PBEsol predicts that La2Mg17 in R-3m has a compression modulus of 39 GPa.

PBEsol gives barium aluminum tantalate (Ba2AlTaO6) in Fm-3m a compression modulus of 176 GPa.

PBEsol+D3 predicts that InN in F-43m has a compression modulus of 141 GPa. In experiments on InN (P63mc), the bulk modulus is 125.5 GPa (powder, x-ray diffraction in a diamond-anvil cell).

PBE+D3 predicts that LiAgH2 in R-3m has a compression modulus of 36 GPa.

MACE-MPA-0+D3(BJ) (machine-learned potential) gives Zn2GaAl3O8 in Cm a compression modulus of 190 GPa.

MACE-MPA-0 (machine-learned potential) predicts that Li2CaSi in Pm-3m has a compression modulus of 32 GPa.

PET-OMat-S (machine-learned potential) predicts that YSc3AlN5 in R3m has a compression modulus of 191 GPa.

LDA gives Al3PAs2 in Imm2 a compression modulus of 80 GPa.

SevenNet-l3i5 (machine-learned potential) predicts that Al2TaNbO8 in Cm has a compression modulus of 176 GPa.

LDA predicts that PtInAl in F-43m has a compression modulus of 132 GPa.

GFN1-xTB (tight binding) predicts that HfSi3C4 in P3m1 has a compression modulus of 163 GPa.

PET-OMat-S+D3(BJ) (machine-learned potential) gives W2Se3Te in P21/m a compression modulus of 52 GPa.

PBE predicts that ordered Mg0.5Zn0.5S in P4/mmm has a compression modulus of 79 GPa.

PET-OMat-S (machine-learned potential) gives NaGe5 in P-421m a compression modulus of 46 GPa.

PET-OMat-S+D3(BJ) (machine-learned potential) gives A-type lutetium sesquioxide a compression modulus of 164 GPa. Experimentally, Lu2O3 (Ia-3) has a bulk modulus of 144 GPa (powder, equation of state).

MACE-MPA-0 (machine-learned potential) predicts that rutile titanium(IV) oxide has a compression modulus of 199 GPa. Experimentally, TiO2 (P42/mnm) has a bulk modulus of 203 GPa (rutile, isothermal, pressure derivative assumed 4, static compression).